Calculated properties

oldhamite (CaS) | PW91 | volume 23.3 Å³/atom; vs measured: volume = 23.03 Å³/atom (diffraction)
tetragonal AlPS$_4$ (I$\bar{4}$, tetragonal) | MACE-MPA-0 (machine-learned potential) | volume 23.4 Å³/atom; vs measured: AlPS4 (P222): volume = 23.99 Å³/atom (diffraction)
monoclinic WMo$_2$S$_6$ (Cm, monoclinic) | r²SCAN+D3(BJ) | volume 17.9 Å³/atom
ZrO2 (P42/nmc) | PBE | volume 11.4 Å³/atom; vs measured: volume = 11.16 Å³/atom (diffraction)
triclinic ordered In$_{0.5}$Ga$_{0.5}$AlO$_3$ (P1, triclinic) | PBEsol (remark: doubtful: it relaxed to a cell whose proportions differ from the given one's by over 8%) | volume 10.7 Å³/atom
hcp Cu | EAM (force field) | volume 11.9 Å³/atom; vs measured: Cu (Fm-3m): volume = 11.58 Å³/atom (diffraction)
orthorhombic Ag$_2$PdSn (Pmmn, orthorhombic) | LDA | volume 16.7 Å³/atom
tetragonal ordered Al$_{0.5}$Ga$_{0.5}$P (P$\bar{4}$m2, tetragonal) | LDA | volume 20.0 Å³/atom
FeB-type MnB | SevenNet-0 (machine-learned potential) | volume 8.3 Å³/atom; vs measured: volume = 8.59 Å³/atom (300 K, diffraction)
rhombohedral ordered Na$_{0.5}$Li$_{0.5}$NbO$_3$ (R3, rhombohedral) | AM05 | volume 11.5 Å³/atom
orthorhombic SrCaSi (Pnma, orthorhombic) | MACE-MPA-0 (machine-learned potential) | volume 30.0 Å³/atom; vs measured: volume = 30.63 Å³/atom (diffraction)
trigonal ordered Ba$_{0.75}$Sr$_{0.25}$MnO$_3$ (P$\bar{3}$m1, trigonal) | SevenNet-l3i5 (machine-learned potential) (remark: not the ground state) | volume 13.2 Å³/atom